Calculated properties

HSE06+D3(BJ) gives Sn3TeSe8 (space group R-3m, no. 166) a computed band gap of 0.34 eV.

HISS predicts that the (11-20) HgZn3Se4 surface (space group P3m1, no. 156) (10.1 Å film) has a computed band gap of 2.48 eV.

DD-r2SCANH predicts that MgAl2SnO6 (space group R3) has a computed band gap of 6.55 eV.

AM05 gives the (11-20) BaCuSi surface (space group P-6m2, no. 187) (8.2 Å film) a computed band gap of 0.00 eV.

DFT-HSE06 predicts that Li2MgZrSe4 (space group P2/m) has a computed band gap of 1.24 eV.

DFT-PBEsol predicts that a (100) film of Au2Cu8Ge (about 13 Å thick (on the ordered crystal's own axes), with Pt for the outermost Au) has a computed band gap of 0.00 eV.

DFT-HSE06 predicts that the (100) Ca4Pd2N surface (space group I4/mmm, no. 139) (9.3 Å film) has a computed band gap of 0.00 eV.

DFT-HSE06 gives the (311) fluorite-type PtSn2 surface (space group Fm-3m, no. 225) (5.8 Å film) a computed band gap of 0.00 eV.

DFT-HSE06 gives the (110) surface of Rb2KCoH6 (space group Fm-3m) (8.8 Å film) a computed band gap of 2.91 eV.

optB88-vdW gives Rh6Al2B (space group Fm-3m, no. 225) a computed band gap of 0.00 eV.

HISS predicts that the (001) LaCoO3 surface (space group Pnma, no. 62) (5.4 Å film) has a computed band gap of 3.62 eV. Experiment gives bulk LaCoO3 (rhombohedral distorted perovskite, R-3c) a band gap of 0.6 eV.

DFT-r2SCAN gives the (110) RuWO5 surface (space group Amm2, no. 38) (5.4 Å film) a computed band gap of 0.51 eV.

DFT-PBEsol predicts that In5AlN3As3 (space group P31m) has a computed band gap of 0.00 eV.

DFT-HSE06 predicts that BaIn2P2 (space group C2/m, no. 12) has a computed band gap of 0.66 eV.

DFT-PBEsol predicts that a film, in (111) orientation, of Pd2Ni6N (about 8 Å thick (on the ordered crystal's own axes)) has a computed band gap of 0.00 eV.

HISS predicts that the (010) SrS3 surface (space group Aea2, no. 41) (16.1 Å film) has a computed band gap of 2.74 eV.